compound; symmetry; functional; remark; result; expt.
SnSi3CGe3; Pmm2; PET-OMAD-S (machine-learned potential); -; "shear modulus (Hill average) 42.82 GPa; Young's modulus (Hill average) 109.8 GPa; Poisson's ratio (Hill average) 0.283; Vickers hardness (empirical estimate) 6.465 GPa; longitudinal speed of sound in a polycrystal 5.481 km/s; transverse speed of sound in a polycrystal 3.017 km/s"; -
monoclinic HfZrTi2S8; Pm, no. 6; MACE-MPA-0+D3(BJ) (machine-learned potential); -; "shear modulus (Hill average) 35.46 GPa; Young's modulus (Hill average) 92.83 GPa; Poisson's ratio (Hill average) 0.309; longitudinal speed of sound in a polycrystal 5.235 km/s; transverse speed of sound in a polycrystal 2.752 km/s; elastic Debye temperature 347.2 K"; -
rhombohedral Nd2Li3Ag; R-3m, no. 166; MACE-MPA-0 (machine-learned potential); -; "shear modulus (Hill average) 10.23 GPa; Young's modulus (Hill average) 27.51 GPa; elastic constant C11 45.00 GPa; elastic constant C12 27.54 GPa; elastic constant C13 18.10 GPa; elastic constant C33 47.58 GPa"; -
tetragonal HfW2ZrN2; P4mm, no. 99; SevenNet-0 (machine-learned potential); doubtful: it relaxed to a cell whose proportions differ from the given one's by over 8%; "shear modulus (Hill average) 52.49 GPa; Young's modulus (Hill average) 137.9 GPa; elastic constant C11 279.2 GPa; elastic constant C12 149.6 GPa; elastic constant C13 93.50 GPa; elastic constant C33 99.10 GPa"; -
rhombohedral NaAgClBr; R3m, no. 160; PET-MAD-S 1.6 (machine-learned potential); -; "shear modulus (Hill average) 11.55 GPa; Young's modulus (Hill average) 31.17 GPa; elastic constant C11 49.29 GPa; elastic constant C12 26.14 GPa; elastic constant C13 27.91 GPa; elastic constant C33 47.88 GPa"; -
trigonal SrMg2N2; P-3m1, no. 164; PBE; -; "shear modulus (Hill average) 70.38 GPa; Young's modulus (Hill average) 168.7 GPa; elastic constant C11 185.6 GPa; elastic constant C12 47.08 GPa; elastic constant C13 48.60 GPa"; -
monoclinic Ga2AlBSb4; Cm, no. 8; MACE-MPA-0 (machine-learned potential); -; "shear modulus (Hill average) 24.91 GPa; Young's modulus (Hill average) 65.08 GPa; Poisson's ratio (Hill average) 0.306; Vickers hardness (empirical estimate) 3.761 GPa; longitudinal speed of sound in a polycrystal 4.162 km/s; transverse speed of sound in a polycrystal 2.199 km/s"; -
tetragonal CaPbTe2; P4/mmm, no. 123; PET-OMAD-S (machine-learned potential); -; "shear modulus (Hill average) 21.75 GPa; Young's modulus (Hill average) 55.42 GPa; elastic constant C11 69.01 GPa; elastic constant C12 42.39 GPa; elastic constant C13 10.23 GPa; elastic constant C33 103.8 GPa"; -
rhombohedral Mo2Ti2CN3; R3m, no. 160; PET-OMAD-S (machine-learned potential); -; "shear modulus (Hill average) 135.9 GPa; Young's modulus (Hill average) 351.6 GPa; elastic constant C11 446.2 GPa; elastic constant C12 183.3 GPa; elastic constant C13 220.5 GPa; elastic constant C33 414.3 GPa"; -
cubic SrScIr4; F-43m, no. 216; SevenNet-l3i5 (machine-learned potential); -; "shear modulus (Hill average) 45.36 GPa; Young's modulus (Hill average) 126.0 GPa; elastic constant C11 225.2 GPa; elastic constant C12 170.7 GPa; elastic constant C44 63.85 GPa"; -
cubic Mo3Pd; Pm-3m, no. 221; EAM (force field); -; "shear modulus (Hill average) 40.03 GPa; Young's modulus (Hill average) 110.2 GPa; elastic constant C11 176.2 GPa; elastic constant C12 134.2 GPa; elastic constant C44 61.58 GPa; Poisson's ratio (Hill average) 0.376"; -
cubic SrCl2; -; PBEsol; -; "shear modulus (Hill average) 15.07 GPa; Young's modulus (Hill average) 40.00 GPa; elastic constant C11 73.47 GPa; elastic constant C12 21.17 GPa; elastic constant C44 10.24 GPa"; shear modulus 14.41 GPa (fluorite, single crystal, 298 K, isotropic Hill average from single-crystal elastic constants, Brillouin scattering), C11 70.2 GPa, C12 16.4 GPa (195 K, ultrasonic pulse echo), C44 9.72 GPa (195 K, ultrasonic pulse echo)
cubic CsLiCrO4; F-43m, no. 216; r²SCAN; -; "shear modulus (Hill average) 14.66 GPa; Young's modulus (Hill average) 39.10 GPa; elastic constant C11 50.79 GPa; elastic constant C12 33.27 GPa; elastic constant C44 20.70 GPa"; -
trigonal In3P2As; P3m1, no. 156; MACE-MPA-0 (machine-learned potential); -; "shear modulus (Hill average) 25.50 GPa; Young's modulus (Hill average) 67.40 GPa; elastic constant C11 104.1 GPa; elastic constant C12 46.11 GPa; elastic constant C13 39.04 GPa; elastic constant C33 110.8 GPa"; -
tetragonal HfSi5N8; I-4, no. 82; PET-MAD-S 1.6 (machine-learned potential); doubtful: the cell is unstable against strain in DFT; "shear modulus (Hill average) 92.48 GPa; Young's modulus (Hill average) 245.8 GPa; elastic constant C11 309.2 GPa; elastic constant C12 246.7 GPa; elastic constant C13 190.0 GPa; elastic constant C33 295.5 GPa"; -
tetragonal Mg5S4Te; I-4m2, no. 119; PET-MAD-S 1.6 (machine-learned potential); -; "shear modulus (Hill average) 20.28 GPa; Young's modulus (Hill average) 53.95 GPa; elastic constant C11 86.54 GPa; elastic constant C12 27.87 GPa; elastic constant C13 45.61 GPa; elastic constant C33 64.92 GPa"; -
cubic K2BiNbO6; Fm-3m, no. 225; MACE-MPA-0 (machine-learned potential); -; "shear modulus (Hill average) 84.77 GPa; Young's modulus (Hill average) 206.5 GPa; elastic constant C11 274.6 GPa; elastic constant C12 45.92 GPa; elastic constant C44 69.27 GPa; Poisson's ratio (Hill average) 0.218"; -
tetragonal In2GaP2As; I-4m2, no. 119; PBEsol; -; "shear modulus (Hill average) 34.24 GPa; Young's modulus (Hill average) 87.83 GPa; elastic constant C11 120.0 GPa; elastic constant C12 29.22 GPa; elastic constant C13 52.14 GPa"; -
Cs2SnI6 double perovskite; -; PBEsol; -; "shear modulus (Hill average) 5.37 GPa; Young's modulus (Hill average) 13.87 GPa; elastic constant C11 15.30 GPa; elastic constant C12 9.02 GPa; elastic constant C44 7.69 GPa; Poisson's ratio (Hill average) 0.292"; -
2H-GaSb; -; PET-MAD-S 1.6 (machine-learned potential); -; "shear modulus (Hill average) 31.39 GPa; Young's modulus (Hill average) 77.69 GPa; energy relative to the zinc blende structure 11.87 meV/atom"; GaSb (F-43m): shear modulus 34 GPa (polycrystal, 298 K), Young's modulus 85 GPa (polycrystal, 298 K)
AlN; -; r²SCAN; -; "shear modulus (Hill average) 133.7 GPa; Young's modulus (Hill average) 331.5 GPa; elastic constant C11 411.8 GPa; elastic constant C12 139.5 GPa; elastic constant C13 105.8 GPa"; shear modulus 131 GPa (ceramic, average over several tests, plate impact tests), Young's modulus 310 GPa (ceramic, 99.8% purity), C11 411 GPa (wurtzite, single crystal, Brillouin scattering), C12 148.5 GPa (single crystal, ultrasonic pulse-echo), C13 100 GPa
ScInGa2O6; R3; SevenNet-0 (machine-learned potential); -; "shear modulus (Hill average) 62.63 GPa; Young's modulus (Hill average) 166.4 GPa; elastic constant C11 286.6 GPa; elastic constant C12 148.1 GPa; elastic constant C13 99.42 GPa; elastic constant C33 214.9 GPa"; -
monoclinic Ti2ZrNbSi4; Pm, no. 6; PET-OMat-S (machine-learned potential); -; "shear modulus (Hill average) 98.04 GPa; Young's modulus (Hill average) 241.8 GPa"; -
CoAg; Fdd2; EAM (force field); -; "shear modulus (Hill average) 42.62 GPa; Young's modulus (Hill average) 116.2 GPa; highest zone-centre vibration of the computed cell 240.2 cm⁻¹; energy relative to the P-6m2 order -16.75 meV/atom; Poisson's ratio (Hill average) 0.363; longitudinal speed of sound in a polycrystal 4.526 km/s"; -